DFT results

We ran r2SCAN meta-GGA on MnHfGe (No. 62) and found that its nearest-neighbour Mn–Ge distance is 2.51 Å and its nearest-neighbour Hf–Ge distance is 2.76 Å.

When In₂S₃ (No. 11) is calculated with r2SCAN meta-GGA, the volume is 25.4 Å³ per atom. Experiment gives In2S3 (R-3c) a volume of 21.83 Å³/atom (diffraction).